Simulation summary

Formula, Space group, Theory, Result, experimental value
K2UTe2Se, C2/m, HSE06, calculated least direct gap 2.00 eV, -
LiNbO3-type LiTaO3, -, GW (G₀W₀@r2SCAN), calculated least direct gap 5.93 eV; quasiparticle weight at valence top 0.76; quasiparticle weight at conduction bottom 0.81; calculated band gap with spin-orbit coupling 5.77 eV; calculated least direct gap with spin-orbit coupling 5.80 eV, "smallest direct gap 4.9 eV (298 K), band gap 4.7 eV"
KMgPO4·6H2O, Pmn21, r2SCAN+rVV10, calculated least direct gap 5.39 eV, -
NaRuO3, R-3, r2SCAN, calculated least direct gap 1.04 eV, -
C16H13NO3S, P-1, HSE06, calculated least direct gap 3.98 eV; calculated band gap with spin-orbit coupling 3.98 eV, -
SrTe2F11, Ibam, HSE06, calculated least direct gap 1.36 eV; calculated band gap with spin-orbit coupling 1.36 eV, -
h-BN, P63/mmc, GW (G₀W₀@r2SCAN), calculated least direct gap 5.68 eV; quasiparticle weight at valence top 0.80; quasiparticle weight at conduction bottom 0.83, "BN (hexagonal (layered), P63/mmc): smallest direct gap 6.42 eV (film, 300 K, photocurrent excitation spectroscopy)"
AgFe2S3, P21/c, HSE06, calculated least direct gap 2.24 eV, -